First-principles data

formula	space group	case	lab value	method	remark	result
ordered LiTa0.5Nb0.5O3	#44	-	-	DFT (r2SCAN)	-	computed smallest direct gap 3.139 eV
GeSi10C	#156	+0.75% biaxial strain in the (11-20) plane	-	GFN1-xTB (tight binding)	without LO-TO splitting	highest zone-center phonon 638 cm-1
Ti3MoSi2	Fmm2	+2% uniaxial strain along [010]	-	MS-B86bl	-	density of states within about 0.2 eV of the Fermi level 0.778 states/eV per atom; energy relative to the unstrained cell 5.258 meV/atom; uniaxial stress, positive in tension 5.519 GPa
double perovskite Ba2YSbO6	#225	-	-	DFT (PBEsol)	without LO-TO splitting	highest zone-center phonon 759 cm-1
ordered BaZr0.5Ti0.5O3	#225	-	-	r²SCAN+D3(BJ)-ATM	-	mean electronic relative permittivity 5.126; long-wavelength refractive index (mean over directions) 2.264; birefringence (extraordinary less ordinary index) 0.000
AuInS2	#115	-	-	revPBE0	-	computed band gap 0.96 eV
BaBO3	P1	at 4.5 GPa	-	DFT (PBEsol)	-	computed band gap 3.36 eV
KIrS2	P-3m1	-	-	SevenNet-l3i5 (machine-learned potential)	-	elastic constant C44 19.13 GPa; Poisson's ratio (Hill average) 0.323; longitudinal speed of sound in a polycrystal 4.081 km/s; transverse speed of sound in a polycrystal 2.088 km/s; elastic Debye temperature 252.5 K
KNa5H4F2	Cmmm	-	-	r²SCAN+D4	-	formation energy -1.15 eV/atom
NaBiSn2O6	#44	-	-	DFT (r2SCAN)	-	lowest optical phonon at the zone centre (negative if imaginary) 13.55 cm⁻¹; mean electronic relative permittivity 4.702; long-wavelength refractive index (mean over directions) 2.168
SrTa2O6 (strontium metatantalate)	#12	-	SrTa2O6 (Pnma): volume 13.12 Å³/atom (diffraction)	PET-OMAD-S+D3(BJ) (machine-learned potential)	-	volume 14.3 Å³/atom
PbGe3	#115	-	-	DFT (PBEsol)	-	density of states within about 0.2 eV of the Fermi level 0.124 states/eV per atom; shear modulus (Hill average) 27.12 GPa; Young's modulus (Hill average) 69.20 GPa; elastic constant C11 88.79 GPa; elastic constant C12 27.07 GPa; elastic constant C13 38.34 GPa
Sr2YInAg2Se6	#8	-	-	DFT (r2SCAN)	doubtful: this method may have relaxed the cell to another structure than the given one	mean electronic relative permittivity 7.756
2H-YCuO2	-	-1% biaxial strain in the (0001) plane	-	TM	-	volume 15.1 Å³/atom
TaNi5	#65	-	-	MACE-MPA-0 (machine-learned potential)	-	shear modulus (Hill average) 96.85 GPa; Young's modulus (Hill average) 252.2 GPa; Poisson's ratio (Hill average) 0.302; longitudinal speed of sound in a polycrystal 5.571 km/s; transverse speed of sound in a polycrystal 2.967 km/s; elastic Debye temperature 431.9 K
ordered AgIn0.75Ga0.25O2	#164	-	-	DFT (r2SCAN)	-	formation energy -1.25 eV/atom
Pd2In3	#164	+2.4% uniaxial strain along [0001], other dimensions held	-	hybrid DFT (HSE06)	-	computed band gap 0.00 eV
Na2ThCl6	P-31m	-	-	vdW-DF2	-	formation energy -2.33 eV/atom
Pt4Pd6LiAu	#139	-	-	DFT (LDA)	-	density of states within about 0.4 eV of the Fermi level 1.322 states/eV per atom
NbNi2	#191	at 12 GPa	-	rSCAN	-	density of states within about 0.2 eV of the Fermi level 1.217 states/eV per atom; mean Fermi velocity 3.509 10⁵ m/s
ZrCuSn	#187	-	-	DFT (r2SCAN)	-	resistivity times mean free path, ρλ (along c) 33.20 10⁻¹⁶ Ω m²
ordered MnFe2Al1.5In1.5	#139	-	-	PBEsol+DMFT	-	largest lasting moment of a d shell in the paramagnet 3.059 μB; largest instantaneous moment of a d shell 3.313 μB
ordered La2S2Te0.5Se0.5	#12	-	-	HISS	-	bulk modulus 49 GPa
Hg4Se3Te	R-3m	-	-	DFT (r2SCAN)	-	density 9.789 g/cm³; mean distance to the nearest neighbour 2.886 Å; lattice constant a 4.109 Å; lattice constant c 40.61 Å; mean distance from the Hg site to its 6 nearest neighbours 2.915 Å
Y2B2O4SeS	#8	-	-	r²SCAN+D3(BJ)	-	electron effective mass 1.06 m_e
zinc-blende SrO	F-43m	-	SrO (Fm-3m): volume 17.01 Å³/atom (diffraction)	mBEEF	-	volume 22.1 Å³/atom
TaSn2	#140	-	-	DFT (r2SCAN)	-	lattice constant a 6.943 Å; lattice constant c 5.547 Å; density 10.39 g/cm³; mean distance to the nearest neighbour 2.897 Å; mean distance from Sn to its 15 nearest neighbours 3.367 Å
HfPt8	#139	-	-	rev-vdW-DF2	doubtful: it includes the strain energy of another functional's geometry	formation energy -0.56 eV/atom
HfIn3N4	Pm-3m	+1.6% biaxial strain in the (110) plane	-	DFT (PBEsol)	without LO-TO splitting	highest zone-center phonon 468 cm-1
NiPSe3 (nickel phosphorus triselenide)	#12	-	-	DFT (LDA)	not the ground state	density of states within about 0.2 eV of the Fermi level 0.735 states/eV per atom; spin polarisation near the Fermi level -3.29 %; largest spin moment on one atom 0.366 μB
ordered TaAl0.5Ga0.5B	#6	-	-	DFT (LDA)	-	volume 12.1 Å³/atom
CsCaCl3 (cesium calcium chloride)	#127	-	-	DFT (r2SCAN)	doubtful; without LO-TO splitting	highest zone-center phonon 266 cm-1